DFT results

Calculations on Al2TlP3 [#119] with LDA yield a lowest zone-centre optic mode frequency (negative when imaginary) of 65.40 cm^-1.
With r2SCAN, we obtain for Sn2Ni2CuAg3 [#6] (+2% uniaxial strain along [001]) a unit cell dimension a of 5.090 Å, a unit-cell parameter b of 4.429 Å, a unit-cell edge length c of 5.684 Å, a D_calc of 9.618 g cm⁻³, a mean nearest-neighbour distance of 2.675 Å and a distance from copper to the closest atom in its first coordination shell of 2.667 Å.
Calculations on In2Zn2CdO6 [#160] with SevenNet-l3i5 (machine-learned potential) yield a C44 of 32.81 GPa, a Voigt-Reuss-Hill Poisson ratio ν_VRH of 0.368, a polycrystalline P-wave velocity of 5.336 km/s, a v_t (polycrystal) of 2.438 km/s and a Debye temperature Θ_D from the average sound velocity of 339.2 K.
With PBE, we obtain for rhombohedral sodium niobate [#161] a calculated lowest direct band-gap energy E_dir of 2.837 eV. In the lab, NaNbO3 (Pbcm) shows a smallest direct gap of 4.45 eV (295 K, spectroscopic ellipsometry).